{"formula": "PdPt2Sb2", "sg": "R-3m", "xc": "HSE06", "remark": "without LO-TO splitting", "highest-frequency Γ mode without LO–TO splitting [1/cm]": 185}
{"formula": "Ca2NI", "sg": "P6_3/mmc, hexagonal", "case": "under biaxial strain of +3% in the (10-10) plane", "xc": "GGA-PBEsol", "remark": "without LO-TO splitting", "highest-frequency Γ mode without LO–TO splitting [1/cm]": 453}
{"formula": "TaMoIr2", "sg": "I-4m2", "case": "on the lattice of TaFeIr2", "xc": "GGA-PBEsol", "remark": "without LO-TO splitting", "highest-frequency Γ mode without LO–TO splitting [1/cm]": 249}
{"formula": "CdPbPAs", "sg": "I212121", "xc": "PET-OMAD-S (machine-learned potential)", "remark": "without LO-TO splitting", "highest-frequency Γ mode without LO–TO splitting [1/cm]": 286}
{"formula": "CsRbZn2Sb2", "sg": "P-3m1, trigonal", "xc": "PET-OMat-S (machine-learned potential)", "remark": "without LO-TO splitting", "highest-frequency Γ mode without LO–TO splitting [1/cm]": 183}
{"formula": "ordered BeTe0.75Se0.25", "sg": "Amm2, orthorhombic", "case": "under biaxial strain of +3% in the (010) plane", "xc": "r²SCAN", "remark": "without LO-TO splitting", "highest-frequency Γ mode without LO–TO splitting [1/cm]": 498}
{"formula": "Ag3ScIn2Te6", "sg": "C2, monoclinic", "xc": "r²SCAN+D3(BJ)", "remark": "without LO-TO splitting", "highest-frequency Γ mode without LO–TO splitting [1/cm]": 239}
{"formula": "wolframite-type MgMoO4", "sg": "P2/c, monoclinic", "case": "under biaxial strain of -2.4% in the (001) plane", "xc": "r²SCAN", "remark": "without LO-TO splitting", "highest-frequency Γ mode without LO–TO splitting [1/cm]": 925}
{"formula": "SiC", "sg": "P3m1, trigonal", "experiment": "SiC (3-layer polytype, F-43m): highest zone-centre phonon 795 cm⁻¹ (Raman)", "xc": "PET-OMAD-S (machine-learned potential)", "remark": "without LO-TO splitting", "highest-frequency Γ mode without LO–TO splitting [1/cm]": 911}
{"formula": "Al2Tl2SSe3", "sg": "P3m1", "xc": "GGA-PBEsol", "remark": "without LO-TO splitting", "highest-frequency Γ mode without LO–TO splitting [1/cm]": 383}
{"formula": "BaMgTe2", "sg": "R-3m, rhombohedral", "xc": "GGA-PBEsol", "remark": "without LO-TO splitting", "highest-frequency Γ mode without LO–TO splitting [1/cm]": 203}
{"formula": "NbAgIn2", "sg": "P4/mmm, tetragonal", "xc": "MACE-MPA-0 (machine-learned potential)", "remark": "without LO-TO splitting", "highest-frequency Γ mode without LO–TO splitting [1/cm]": 178}
{"formula": "SrPdF6", "sg": "Fm-3m", "case": "+3% biaxial strain in the (001) plane", "xc": "HSE06", "remark": "without LO-TO splitting", "highest-frequency Γ mode without LO–TO splitting [1/cm]": 618}
{"formula": "Cu2Sn", "sg": "Fm-3m, cubic", "xc": "WC", "remark": "without LO-TO splitting", "highest-frequency Γ mode without LO–TO splitting [1/cm]": 192}
{"formula": "Co2N", "sg": "Pnnm, orthorhombic", "case": "under biaxial strain of +1.6% in the (001) plane", "xc": "GGA-PBEsol", "remark": "without LO-TO splitting", "highest-frequency Γ mode without LO–TO splitting [1/cm]": 614}
{"formula": "Fe2Pd", "sg": "Fd-3m", "xc": "EAM (force field)", "remark": "without LO-TO splitting", "highest-frequency Γ mode without LO–TO splitting [1/cm]": 458}